Simulation summary

- hexagonal MoSTe (space group P63mc), nanosheet, 1 layer thick: r²SCAN+rVV10 (remark: doubtful) valence band maximum below the vacuum level 4.59 eV
- trigonal GaAlNAs (space group P3m1): DFT-LDA DOS within ~0.2 eV of E_F 0.103 states/eV per atom
- monoclinic InAlO3 (space group Cc): GGA-PBEsol isotropic shear modulus μ (Hill approximation) 39.43 GPa, E_Hill 103.1 GPa, ν_H 0.308, longitudinal sound velocity v_l (polycrystalline) 5.822 km/s, S-wave velocity of the polycrystalline material 3.068 km/s
- KNaSe (space group F-43m), (110) surface, 5.2 Å film: HSE06@PBE electron affinity χ 1.55 eV
- L12 PtNi3, (111) slab, slab thickness = 4.2 Å: DFT-LDA net magnetization 0.64 μ_B/atom
- cubic TiH (space group Fm-3m): rSCAN DOS within ~0.4 eV of E_F 0.762 states/eV per atom
- rock-salt PbSe (space group Fm-3m): GGA-PBE (remark: doubtful: it includes the strain energy of another functional's geometry) ΔH_f -0.56 eV atom⁻¹ [measured: formation enthalpy = -102.9 kJ/mol (298 K)]
- rhombohedral ScAsSe2Te (space group R3m), nanosheet, layer count 3: optB88-vdW computed energy gap 0.00 eV
- AgCuAl3 (space group P3m1), (11-20) surface, 4.3 Å film: GGA-PBE surface energy σ 0.81 J/m2
- ferroelectric LiTaO3: MACE-MPA-0+D3(BJ) (machine-learned potential) mean atomic volume 10.6 Å3/atom [measured: volume = 10.57 Å³/atom (293 K, diffraction)]
- trigonal ordered MoS1.5Te0.5 (space group P3m1), neutral S antisite on the Mo site (next to 3 S and 3 Te), 24-atom supercell, referenced to the pure elements: PET-OMat-S+D3(BJ) (machine-learned potential) defect formation energy 3.80 eV
- monoclinic In2SbBi (space group P21/m), (010) slab, slab thickness = 9.7 Å: GGA-PBEsol surface energy σ 0.49 J/m2
- B2 FeCo, (110) slab, slab thickness = 7.9 Å: GGA-PBEsol surface energy σ 2.67 J/m2
- Li4ZrPbO6 (space group C2): AM05 mean atomic volume 10.4 Å3/atom
- InTaO4, (001)-cut slab, film thickness ~8 Å: GGA-PBE valence band maximum below the vacuum level 6.57 eV
- PbCdTe2 (space group R-3m), Cl substituting for Te, 1 in 14: GGA-PBEsol energy of substitution -0.95 eV
- Mn3Ir (space group P63/mmc), (10-10) surface, 13.3 Å film: DFT-LDA (remark: doubtful) electron work function 5.15 eV
- cubic Rb2PbCl6 (space group Fm-3m), neutral H interstitial, 36-atom supercell: DFT-LDA (remark: doubtful: the moment doesn't fit the electron count, so bands are partly filled on this k-mesh) total spin magnetic moment of the cell 0.750 μB, maximum local spin moment 0.142 μB
- HfGeO4 (space group Cmmm): GGA-PBE (remark: doubtful) static ε_r 21.9
- hexagonal PtAu (space group P-6m2), (11-20) slab, slab thickness = 7.0 Å: GGA-PBEsol electron work function 5.18 eV
- geikielite (MgTiO3) (space group R-3), Nb dopant on a Ti site, 25% Nb substitution: r²SCAN computed widest gap in the density of states around E_F 3.794 eV, computed HOMO-LUMO gap 0.000 eV [measured: undoped MgTiO3 (R-3): band gap = 3.7 eV (298 K)]
- orthorhombic ordered Sc0.8Al0.2N (space group Immm), (010) slab, slab thickness = 6.6 Å: r²SCAN valence band maximum below the vacuum level 3.81 eV
- rhombohedral TaS2 (space group R-3m), nanosheet, layer count 5: PBE+D3(BJ) electron work function 5.09 eV [measured: TaS2 (P63/mmc): work function = 5.6 eV]
- Ga2O3, (0001) film, about 9 Å thick: HSE06@PBE computed minimum direct energy gap 4.372 eV